Computed values

| compound | space group | case | functional | result | observed |
|---|---|---|---|---|---|
| H10BPO9 | P1 | - | r2SCAN+rVV10 | energy of formation -1.45 eV/atom | - |
| Ba2La2Co4O11 | P4/mmm | - | r2SCAN meta-GGA | energy of formation -2.29 eV/atom | - |
| Sr(ClO3)2 | Fdd2 | - | r2SCAN+rVV10 | energy of formation -0.84 eV/atom | formation enthalpy -744 kJ/mol (orthorhombic) |
| TlAu3Se2 | C2/m | - | GGA-PBEsol | energy of formation -0.10 eV/atom | - |
| TlTaS3 | Pnma | - | r2SCAN meta-GGA | net moment 0.00 μB/atom | - |
| Li3MnFe2F12 | I41md | - | r2SCAN+U | volume 10.8 Å³/atom | - |
| LiCoAs | P-62m | - | r2SCAN meta-GGA | largest atomic moment 1.00 μB; magnetisation 0.00 T; size of the spin polarisation at Fermi level 0.0 %; lead of parallel spins over the best other order -14.1 meV per magnetic atom | - |
| Pd2ClF3 | Pmn21 | - | r2SCANh | net moment 0.00 μB/atom | - |
| lead sulphide | P63/mmc | - | GGA-PBE | net moment 0.00 μB/atom | - |
| Mg2Ti2NbN5 | I41/a | - | r2SCAN meta-GGA | bulk modulus 244 GPa | - |
| Cu2GaTe2I | I-4m2 | - | r2SCAN+rVV10 | energy of formation -0.26 eV/atom | - |
| tribasic sodium phosphate | I-42d | - | HSE06 hybrid DFT | calculated band gap 6.44 eV | - |
| Fe2H | P-4m2 | - | r2SCAN meta-GGA | net moment 1.73 μB/atom | - |
| MnAuGe | F-43m | - | r2SCAN meta-GGA | volume 19.0 Å³/atom | - |
| rhombohedral perovskite lanthanum manganite | - | - | r2SCAN meta-GGA | largest atomic moment 3.39 μB; size of the spin polarisation at Fermi level 100 % | LaMnO3 (orthorhombic, Pnma): ordered moment 3.7 μB (for Mn, 4.2 K) |
| CsBi2BS5 | P21/m | - | r2SCAN+rVV10 | volume 26.0 Å³/atom | - |
| Ba2CdWO6 | I4/m | - | GGA-PBEsol | calculated least direct gap 3.39 eV | - |
| Na4HgP2 | R-3m | - | HSE06 hybrid DFT | energy of formation -0.42 eV/atom | - |
| WC-type NbN | P-6m2 | - | r2SCAN meta-GGA | energy of formation -1.33 eV/atom | NbN (phase not stated): formation enthalpy -236.4 kJ/mol (298.15 K) |
| Sc5Tl3 | P63/mcm | - | GGA-PBE | energy of formation -0.27 eV/atom | - |
| Cu2TiBr6 | P-3 | - | r2SCAN meta-GGA | volume 27.2 Å³/atom | - |
| AgCd2Ti2F14 | P21 | - | r2SCAN+U | volume 14.0 Å³/atom | - |
| Fe2SeI4 | C2 | - | r2SCAN meta-GGA | largest altermagnetic splitting 0.31 eV; mean altermagnetic splitting 0.059 eV; lead of the best altermagnetic order over the best other 4.2 meV per magnetic atom | - |
| ZnReF6 | P4/m | transition: Néel | PBE force theorem, mean field | mean-field Néel temperature by the force theorem 536 K | - |
| SrGa3Te4 | R-3m | - | r2SCAN+rVV10 | net moment 0.00 μB/atom | - |
| Co23B6 | Fm-3m | - | r2SCAN meta-GGA | volume 9.6 Å³/atom | volume 9.87 Å³/atom (diffraction) |
| CrMoO3 | R-3 | - | r2SCAN+U | largest atomic moment 2.42 μB; magnetisation 0.00 T; lead of parallel spins over the best other order -171 meV per magnetic atom | - |
| CuMnF4 | I4/mcm | - | r2SCAN+rVV10 | net moment 0.67 μB/atom | - |
| AlCrF5 | C2/c | - | r2SCAN+U+rVV10 | energy of formation -3.36 eV/atom | - |
| Ca3PN | Pnma | - | r2SCAN meta-GGA | volume 20.9 Å³/atom | Ca3PN (Pm-3m): volume 21.16 Å³/atom (diffraction) |
| ThO(TeO3) | P21/m | - | r2SCANh | calculated band gap 4.22 eV | - |
| MnInAlTe4 | I-4 | - | r2SCAN meta-GGA | net moment 0.00 μB/atom | - |